Simulation summary

## tetragonal Al(OH)F2 (space group I41/amd)
GGA-PBE results
computed direct gap Eg^dir: 5.60 eV

## hexagonal Al5C3N (space group P63mc)
HSE06 hybrid DFT results
computed direct gap Eg^dir: 2.45 eV

## rhombohedral YCuTi2S6 (space group R-3)
HSE06 hybrid DFT results
computed direct gap Eg^dir: 1.37 eV

## hexagonal Fe(IO3)3 (space group P63)
r2SCAN meta-GGA results
computed direct gap Eg^dir: 2.10 eV

## tetragonal CsPbI3 (space group P4/mbm)
HSE06 hybrid DFT results
computed direct gap Eg^dir: 1.95 eV

## trigonal MnTcCl6 (space group P312)
r2SCAN+U results
computed direct gap Eg^dir: 1.78 eV

## monoclinic NaInF4 (space group P2/c)
HSE06 hybrid DFT results
computed direct gap Eg^dir: 6.82 eV
ρ_calc: 4.08 g/cm³

## CaGa2Te4 (space group I-4)
HSE06 hybrid DFT results
computed direct gap Eg^dir: 2.50 eV

## orthorhombic MnFeS2 (space group Pmn21)
r2SCAN meta-GGA results
computed direct gap Eg^dir: 0.65 eV

## rhombohedral LaGd(NH2)6 (space group R-3)
r2SCAN+rVV10 results
computed direct gap Eg^dir: 3.53 eV

## triclinic Zr6N6I3Cl5 (space group P1)
HSE06 hybrid DFT results
computed direct gap Eg^dir: 1.84 eV

## cubic MgSnF6 (space group Fm-3m)
r2SCAN+rVV10 results
computed direct gap Eg^dir: 6.13 eV

## orthorhombic Rb2Ag2GeS4 (space group Fddd)
HSE06 hybrid DFT results
computed direct gap Eg^dir: 2.93 eV

## Ruddlesden-Popper Sr3Hf2O7 (space group Cmc21)
HSE06 hybrid DFT results
computed direct gap Eg^dir: 5.86 eV
computed fundamental gap including spin–orbit effects: 5.78 eV
ρ_calc: 6.95 g/cm³
signed distance to the hull of all other phases (positive above): 4 meV per atom

## hexagonal LiBeSb (space group P63mc)
HSE06 hybrid DFT results
computed direct gap Eg^dir: 1.75 eV

## rhombohedral NaRhSe2 (space group R-3m)
r2SCAN meta-GGA results
computed direct gap Eg^dir: 1.06 eV

## rhombohedral LuCu3S3 (space group R-3)
HSE06 hybrid DFT results
computed direct gap Eg^dir: 2.49 eV
measured: LuCu3S3 (trigonal, P-3): band gap 1.5 eV (thermal gap from conductivity)

## monoclinic ThTi2O6 (space group C2/c)
r2SCAN meta-GGA results
computed direct gap Eg^dir: 3.79 eV

## B2 RbI
HSE06 hybrid DFT results
computed direct gap Eg^dir: 4.83 eV
measured: RbI (rocksalt, Fm-3m): band gap 6.1 eV

## KAgF6 (space group R-3)
r2SCAN meta-GGA results
computed direct gap Eg^dir: 1.99 eV

## tetragonal KSbF4 (space group P4/nmm)
HSE06 hybrid DFT results
computed direct gap Eg^dir: 1.45 eV

## monoclinic PH2I2 (space group C2)
HSE06 hybrid DFT results
computed direct gap Eg^dir: 2.79 eV

## rhombohedral RbYTe2 (space group R-3m)
HSE06 hybrid DFT results
computed direct gap Eg^dir: 3.01 eV
ρ_calc: 4.75 g/cm³
signed distance to the hull of all other phases (positive above): -119 meV per atom

## orthorhombic CsInBr2 (space group Amm2)
HSE06 hybrid DFT results
computed direct gap Eg^dir: 3.71 eV

## monoclinic Na3TeF7 (space group Cm)
r2SCAN+rVV10 results
computed direct gap Eg^dir: 4.87 eV

## rhombohedral Zn2P2Se6 (space group R-3)
r2SCAN meta-GGA results
computed direct gap Eg^dir: 1.96 eV

## orthorhombic K3TaS4 (space group Pnma)
r2SCANh results
computed direct gap Eg^dir: 3.75 eV
computed fundamental gap including spin–orbit effects: 3.73 eV
ρ_calc: 2.99 g/cm³
signed distance to the hull of all other phases (positive above): -201 meV per atom

## orthorhombic Ca2CrAs2 (space group Ibam)
r2SCAN meta-GGA results
computed direct gap Eg^dir: 0.16 eV

## hexagonal NaAs2O3Cl (space group P6mm)
r2SCAN+rVV10 results
computed direct gap Eg^dir: 4.88 eV

## orthorhombic Tl3PS4 (space group Cmc21)
HSE06 hybrid DFT results
computed direct gap Eg^dir: 2.67 eV
measured: Tl3PS4 (Pnma): band gap 2.2 eV (from P K emission and absorption edges, error 0.3 eV, X-ray emission and absorption)

## tetragonal Li2IrH7 (space group P-42m)
r2SCAN+D4 results
computed direct gap Eg^dir: 3.95 eV

## monoclinic CsKNb2Se6 (space group Cm)
HSE06 hybrid DFT results
computed direct gap Eg^dir: 0.29 eV